How well do first-principles methods describe Y3Pd4 (R-3)?

Formation energy. Calculations give -0.901 eV/atom with DFT (PBEsol), -0.924 eV/atom with PET-OMat-S (machine-learned potential) and -0.934 eV/atom with DFT (r2SCAN). Measurements give -649.6 kJ/mol, or -0.9618 eV/atom (formation enthalpy, powder, direct synthesis calorimetry at 1473 K) and -650 kJ/mol, or -0.962 eV per atom (formation enthalpy, give or take 0.038, by direct-synthesis calorimetry).